First-principles data

Hg2GeSe4 [Aem2] was studied in DFT (LDA), where its average volume per atom equals 25 Å^3/atom. In experiments on Hg2GeSe4 (I-4), the volume is 25.87 Å³/atom (150 K, diffraction). ordered W0.5Mo0.5S0.75Se1.25 [Pm] was studied in PBE+D3(BJ), where its cell length a equals 5.588 Å, its unit cell dimension b equals 3.231 Å, its lattice parameter c equals 12.57 Å, its crystal density equals 7.689 g/cm^3, its ⟨d_NN⟩ equals 2.455 Å and its β (conventional cell) equals 90.41 degrees. ZrTiSi4 [Amm2] (at 12 GPa) was studied in DFT (PBEsol), where its longest Zr–neighbour distance in the first coordination sphere equals 2.908 Å and its relative volume variation equals -7.326 %. Within PET-OMAD-S (machine-learned potential), nickel monosilicide [Pmmn] (under biaxial strain of +2.4% in the (001) plane) is found to have an E_strain of 11.85 meV atom⁻¹ and a mean biaxial stress (tension positive) of 6.794 GPa. Within GFN1-xTB (tight binding), ordered Hf0.25Zr0.75S2 [I-42m] (pressure: 1 GPa) is found to have a calculated minimum direct band gap of 0.660 eV. Within WC, NbNiSi [F-43m] is found to have a density of states within about 0.2 eV of the Fermi energy of 0.923 states/eV per atom and an average v_F of 3.151 10⁵ m/s. Within PET-OMat-S (machine-learned potential), ordered In0.4Ga0.4Al0.2P [Cm] (under biaxial strain of -1% in the (010) plane) is found to have an average volume per atom of 23 Å^3/atom. ordered In0.5Al0.5N [R3m] (pressure: 6 GPa) was studied in DFT (LDA), where its calculated minimum direct band gap equals 0.969 eV. Experiment gives In0.5Al0.5N (alloy, wurtzite, P63mc) an optical gap of 2.56 eV (film, sputtered on sapphire, degenerate n-type 10^20-10^21 cm-3, Burstein-Moss shifted). Within MACE-MPA-0 (machine-learned potential), LiAuB2C2 [P-3m1] (remark: doubtful: it relaxed to a cell whose proportions differ from the given one's by over 8%) is found to have a G_VRH of 29.17 GPa, a modulus of elasticity (Hill average) of 77.08 GPa, an elastic modulus C11 of 293.4 GPa, an elastic modulus C12 of 120.2 GPa, an elastic modulus C13 of 10.72 GPa and an elastic modulus C33 of 47.70 GPa. Within SevenNet-0+D3(BJ) (machine-learned potential), BiSbTe3 [R-3m] (R-3m order with 33% unlike pairs) is found to have an average volume per atom of 32 Å^3/atom. Ba3PBi [P-6m2] was studied in DFT (PBE), where its average volume per atom equals 50 Å^3/atom. Au2BiGaO4 [P-3m1] was studied in MACE-MPA-0 (machine-learned potential) (remark: without LO-TO splitting), where its highest optical phonon frequency at Γ equals 576 1/cm. Within DFT (PBEsol), GeTiCSn [Pmm2] is found to have a calculated E_gap of 0.0 eV. Ba2TiRuO6 [Amm2] was studied in PBEsol+U (remark: doubtful), where its average volume per atom equals 13 Å^3/atom. InGa2Sb3 [P3m1] (at 1.5 GPa) was studied in DFT (PBE), where its average volume per atom equals 32 Å^3/atom. rock-salt germanium selenide was studied in DFT (r2SCAN), where its bulk modulus K equals 63 GPa. When GeSe (Pnma) is measured, the bulk modulus is 37.9 GPa. Within DFT (PBE), rutile tungsten dioxide is found to have a density of states within about 0.2 eV of the Fermi energy of 0.248 states/eV per atom. hexagonal close-packed aluminum (+4.5% shear deformation between [1-100] and [11-20]) was studied in DFT (r2SCAN), where its lowest zone-centre optic mode frequency (negative when imaginary) equals 162.7 1/cm. CuGe3Te4 [Cmmm] (pressure: 4 GPa) was studied in DFT (r2SCAN), where its density of states within about 0.2 eV of the Fermi energy equals 0.353 states/eV per atom. fcc gold (pressure: 12 GPa) was studied in DFT (PBEsol), where its density of states within about 0.2 eV of the Fermi energy equals 0.274 states/eV per atom, its average v_F equals 13.63 10⁵ m/s, its polarization-averaged intraband plasma energy equals 9.193 eV and its ρ_0λ averaged over transport directions equals 8.058 10⁻¹⁶ Ω m². Experiment gives Au (Fm-3m) at ambient pressure a plasma energy of 9 eV (approximate, Drude plasma energy). ordered Ca3Si0.5Ge0.5N [Fm-3m] was studied in DFT (LDA), where its enthalpy of formation equals -0.9 eV per atom. KCuO [I4/mmm] was studied in DFT (PBEsol), where its average volume per atom equals 19 Å^3/atom. Measurements on it find a volume of 19.82 Å³/atom (diffraction). Within DFT (PBE), PrMnSn4 [P2/m] is found to have an enthalpy of formation of -0.3 eV per atom. Within PET-OMat-S (machine-learned potential), MoGeSi [I4mm] is found to have an average volume per atom of 14 Å^3/atom.